C4H4Br2CuN8O6 (P21/c): theory against experiment

Volume. Calculations give 11.45 Å³/atom with r2SCAN+rVV10. Measurements give 11.94 Å³/atom (298 K, diffraction).